Computed values

## ordered Nb₀.₂₅Ta₀.₇₅ (Immm), P = 8 GPa
DFT-r2SCAN results
lattice constant a: 3.259 Å
b: 4.620 Å
unit cell dimension c: 9.224 Å
ρ: 15.20 g/cm3
nearest-neighbor distance averaged over all atoms: 2.799 Å

## InAl3N4 (P3m1), at 4 GPa
DFT-r2SCAN results
lattice constant a: 3.181 Å
unit cell dimension c: 10.40 Å
ρ: 4.590 g/cm3
nearest-neighbor distance averaged over all atoms: 1.897 Å
shortest bond length from N to its first coordination sphere: 1.854 Å
maximum first-shell N–neighbour separation r_max: 2.057 Å

## TaTi2SiC4 (P3m1), at 4.5 GPa
DFT-r2SCAN results
lattice constant a: 3.306 Å
unit cell dimension c: 10.41 Å
ρ: 5.944 g/cm3
nearest-neighbor distance averaged over all atoms: 1.964 Å
mean bond length between the Ti site and its 4 nearest neighbours: 2.020 Å

## Ag1 La5 S8 (F4̄3m)
DFT-r2SCAN results
lattice constant a: 11.94 Å
ρ: 4.135 g/cm3
nearest-neighbor distance averaged over all atoms: 2.779 Å
mean bond length at the La site for 4-fold coordination: 2.859 Å

## Pt1 Se1 (R3m), +1% biaxial strain parallel to (0001)
DFT-r2SCAN results
lattice constant a: 10.69 Å
unit cell dimension c: 3.535 Å
ρ: 11.71 g/cm3
nearest-neighbor distance averaged over all atoms: 2.497 Å
shortest bond length from Se to its first coordination sphere: 2.497 Å
maximum first-shell Se–neighbour separation r_max: 2.655 Å

## η-trimanganese dinitride, -2.4% uniaxial strain parallel to [001]
DFT-r2SCAN results
lattice constant a: 2.973 Å
unit cell dimension c: 11.77 Å
ρ: 6.154 g/cm3
nearest-neighbor distance averaged over all atoms: 1.958 Å
shortest bond length from N to its first coordination sphere: 1.899 Å
maximum first-shell N–neighbour separation r_max: 2.103 Å
experiment: unstrained Mn3N2 (tetragonal, I4/mmm): a = 2.974, c = 12.126 Å

## Pd3 Si2 (R3̄m), -1.2% biaxial strain parallel to (0001)
DFT-r2SCAN results
lattice constant a: 2.854 Å
unit cell dimension c: 29.95 Å
ρ: 8.852 g/cm3
nearest-neighbor distance averaged over all atoms: 2.474 Å
shortest bond length from Pd to its first coordination sphere: 2.447 Å
maximum first-shell Pd–neighbour separation r_max: 2.854 Å

## ordered In₀.₂₅Ga₀.₇₅P₀.₇₅As₀.₂₅ (P3m1)
DFT-r2SCAN results
lattice constant a: 3.959 Å
unit cell dimension c: 13.09 Å
ρ: 4.596 g/cm3
nearest-neighbor distance averaged over all atoms: 2.401 Å

## ordered Pb₂CdSe₂.₅Te₀.₅ (P3̄m1)
DFT-r2SCAN results
lattice constant a: 4.297 Å
unit cell dimension c: 21.05 Å
ρ: 7.776 g/cm3
nearest-neighbor distance averaged over all atoms: 3.013 Å

## Au5 Pd1 (Cmmm)
DFT-r2SCAN results
lattice constant a: 4.140 Å
b: 12.20 Å
unit cell dimension c: 4.052 Å
ρ: 17.71 g/cm3
nearest-neighbor distance averaged over all atoms: 2.855 Å

## Cd3ZnSe4 (P-43m), at 10 GPa
DFT-r2SCAN results
lattice constant a: 5.750 Å
ρ: 6.277 g/cm3
nearest-neighbor distance averaged over all atoms: 2.426 Å
mean bond length between the Cd site and its 4 nearest neighbours: 2.536 Å

## CaSn2Se3 (P-3m1)
DFT-r2SCAN results
lattice constant a: 4.252 Å
unit cell dimension c: 10.48 Å
ρ: 5.204 g/cm3
nearest-neighbor distance averaged over all atoms: 2.998 Å

## Bi1 O8 Sb1 V2 (P2), +4.5% biaxial strain parallel to (100)
DFT-r2SCAN results
lattice constant a: 5.329 Å
b: 5.887 Å
unit cell dimension c: 6.860 Å
ρ: 4.358 g/cm3
nearest-neighbor distance averaged over all atoms: 1.763 Å
shortest bond length from V to its first coordination sphere: 1.676 Å

## Cu2 Li1 P2 (I4/mmm)
DFT-r2SCAN results
lattice constant a: 3.854 Å
unit cell dimension c: 9.475 Å
ρ: 4.624 g/cm3
nearest-neighbor distance averaged over all atoms: 2.369 Å
experiment: a = 3.887, c = 9.55 Å (diffraction)

## Zn6TiO8 (Fm-3m), +1.5% uniaxial strain along [111]
DFT-r2SCAN results
lattice constant a: 8.543 Å
ρ: 6.054 g/cm3
nearest-neighbor distance averaged over all atoms: 2.051 Å
shortest bond length from Ti to its first coordination sphere: 1.966 Å
maximum first-shell Ti–neighbour separation r_max: 1.966 Å
strain averaged over the two transverse directions: -0.435 %

## Ni1 Pt1 Ru2 (Cmmm), +1.6% biaxial strain parallel to (100)
DFT-r2SCAN results
lattice constant a: 5.177 Å
b: 7.774 Å
unit cell dimension c: 2.697 Å
ρ: 13.95 g/cm3
nearest-neighbor distance averaged over all atoms: 2.588 Å
shortest bond length from Pt to its first coordination sphere: 2.588 Å